DFT results

rVV10 predicts that a two-dimensional (2D) nanosheet of Mo<sub>3</sub>S<sub>10</sub>Ti<sub>2</sub> [Cm] (layer number N = 1) has a formation enthalpy of -0.98 eV/atom.
DFT (r2SCAN) gives a (001)-oriented BaIn<sub>2</sub>Ir surface [Cmcm] (8.1 Å thick layer) an electronic density of states near the Fermi level (within about 0.2 eV) of 0.643 states/eV per atom.
DFT (LDA) predicts that a (110)-oriented AgCu<sub>6</sub> surface [Immm] (8.4 Å thick layer) (remark: doubtful: it includes the strain energy of another functional's geometry) has a surface energy γ of 1.60 J m-2.
DFT (r2SCAN) gives a (100)-oriented Nb<sub>4</sub>Ti<sub>4</sub>Zn surface [I4/mmm] (9.4 Å thick layer) a work function Φ of 3.55 eV.
DFT (r2SCAN) gives the (010) surface of Pd5Au [C2/m] (8.3 Å film) a work function Φ of 4.63 eV.
r2SCAN+rVV10+SOC predicts that RuTi<sub>3</sub> [Cmcm] (remark: doubtful: it includes the strain energy of another functional's geometry) has a formation enthalpy of -0.39 eV/atom.
HSE06+D3 gives substitutional S on the Cl site (S<sub>Cl</sub>) (2-fold site) in iodine monochloride (ICl) [Cm] (1 out of 16) a cell parameter a of 9.056 Å, a unit-cell edge length b of 7.583 Å, a lattice parameter c of 6.192 Å, a doped-site bond distance d<sub>avg</sub>, averaged over the 2 nearest neighbours of 2.470 Å and a ΔV/V (per-atom volumes) of 1.117 %.
DFT-PBEsol predicts that BaIn [Cmcm] has a formation enthalpy of -0.48 eV/atom.
DFT (r2SCAN) predicts that substitutional N on the O site (N<sub>O</sub>) (site 4 of 4) in MgMn<sub>4</sub>O<sub>8</sub> [C2] (1 out of 16) (remark: doubtful: it includes the strain energy of another functional's geometry) has a substitution energy E<sub>sub</sub> of 3.98 eV.
LAK gives In substituting for Sn (next to 3 Pd and 3 Rh) in La2Rh3PdSn2 [P3m1] (1 in 8) (remark: doubtful: it includes the strain energy of another functional's geometry) a substitution energy E<sub>sub</sub> of 0.21 eV.
r2SCAN+SOC predicts that Y2SnC [P6_3/mmc] has a cell volume per atom of 22.5 Å³ per atom.
DFT (r2SCAN) gives a neutral Al vacancy defect (v<sub>Al</sub>) in AlLa<sub>2</sub>Ru<sub>2</sub> [Immm] (35-atom supercell, elemental reference states) an E<sub>f</sub> of 2.61 eV.
AM05 gives SeSr<sub>2</sub>Te<sub>5</sub> [Cmm2] a calculated energy band gap of 0.30 eV.
DFT (LDA) predicts that substitutional Pt on the Cu site (Pt<sub>Cu</sub>) in Cu<sub>2</sub>GaTi [Fm-3m] (1 out of 16) (remark: doubtful: it includes the strain energy of another functional's geometry) has a substitution energy E<sub>sub</sub> of -1.18 eV.
SevenNet-l3i5 (machine-learned potential) gives the (001) surface of Cu2ZrS3 [C2/m] (12.8 Å film) a surface energy γ of 0.35 J m-2.
In the lab, undoped Ag2Cs2S4Ti (P42/mcm) shows a band gap of 2.44 eV (optical absorption). DD-PBE0 predicts that substitutional Zr on the Ti site (Zr<sub>Ti</sub>) in Ag<sub>2</sub>Cs<sub>2</sub>S<sub>4</sub>Ti [P4<sub>2</sub>/mcm] (1 out of 4) has a calculated largest eigenvalue gap in the neighborhood of the Fermi level of 3.089 eV and a calculated occupied-unoccupied gap of 3.089 eV.
DFT (LDA) predicts that a (110)-oriented GeInNi surface [F-43m] (6.3 Å thick layer) (remark: doubtful: it includes the strain energy of another functional's geometry) has a surface energy γ of 1.21 J m-2.
PET-MAD-S 1.6 (machine-learned potential) predicts that a neutral Ta vacancy (site 1 of 3) in VTaC2 [P3] (36-atom cell, from the pure elements) has an E<sub>f</sub> of 8.02 eV.
HSE03 gives AsS<sub>6</sub>SbSc<sub>2</sub> [Pm] (remark: doubtful: it includes the strain energy of another functional's geometry) an excess enthalpy over a mechanical mixture of P21/m ScSbS<sub>3</sub> and P21/m ScAsS<sub>3</sub> of 5.916 meV/atom.
DFT (r2SCAN) gives the (110) surface of CoNiZnGe [F-43m] (6.0 Å film) a work function Φ of 4.84 eV.
hybrid DFT (HSE06) predicts that a neutral Au vacancy defect (v<sub>Au</sub>) (site 2 of 2) in Au<sub>3</sub>Cr [I4/mmm] (32 atoms/cell) has an electronic density of states near the Fermi level (within about 0.4 eV) of 0.207 states/eV per atom, a net μ<sub>spin</sub> per cell of 0.000 Bohr magnetons and a largest on-site spin moment of 4.093 Bohr magnetons.
hybrid DFT (HSE06) gives PuTe2 [P4/nmm] a largest on-site spin moment of 5.035 Bohr magnetons.
DFT-PBEsol predicts that substitutional Sb on the Si site (Sb<sub>Si</sub>) (site 1 of 4) in silica (SiO<sub>2</sub>) [P1] (1 out of 16) has a net μ<sub>spin</sub> per cell of 1 Bohr magnetons and a largest on-site spin moment of 0.195 Bohr magnetons.
r2SCAN+D3(BJ) gives substitutional Rh on the W site (Rh<sub>W</sub>) in 2H-tungsten disulfide (1 out of 8) a cell parameter a of 3.186 Å, a lattice parameter c of 12.34 Å, a doped-site bond distance d<sub>avg</sub>, averaged over the 6 nearest neighbours of 2.431 Å and a ΔV/V (per-atom volumes) of 0.617 %.
DFT-PBEsol predicts that Cu<sub>2</sub>Y<sub>3</sub> [Cmmm] has a frequency of the lowest Γ-point optical mode (negative values denote imaginary frequencies) of 86.23 1/cm.
DFT (LDA) predicts that Sb substituting for S (site 3 of 6) in Hg2Zn2S3Te [Pm] (1 in 12) (remark: doubtful: it includes the strain energy of another functional's geometry) has a substitution energy E<sub>sub</sub> of 1.50 eV.
DFT (r2SCAN) gives the (11-20) surface of TaFeB4 [P6/mmm] (4.6 Å film) (remark: doubtful: the cells may be in different spin or electronic states, so their differences needn't come from the stated change) a work function Φ of 4.99 eV.
SG4 predicts that a thin (101)-oriented layer of GeTh<sub>2</sub> (with a thickness of about 12 Å) has a work function Φ of 2.93 eV.
DFT (LDA) predicts that Au3Ag2 [I4/mmm] (remark: doubtful) has an electronic density of states near the Fermi level (within about 0.2 eV) of 0.307 states/eV per atom.
TM predicts that substitutional Pd on the Rh site (Pd<sub>Rh</sub>) in C15 PuRh<sub>2</sub> (1 out of 16) (remark: doubtful: it includes the strain energy of another functional's geometry) has a substitution energy E<sub>sub</sub> of -0.04 eV.
MVS gives Al<sub>3</sub>Sc<sub>2</sub>Zn [Pmm2] an electronic density of states near the Fermi level (within about 0.4 eV) of 0.426 states/eV per atom.
hybrid DFT (HSE06) gives B11 TiAu [P4/nmm] a calculated energy band gap of 0.00 eV.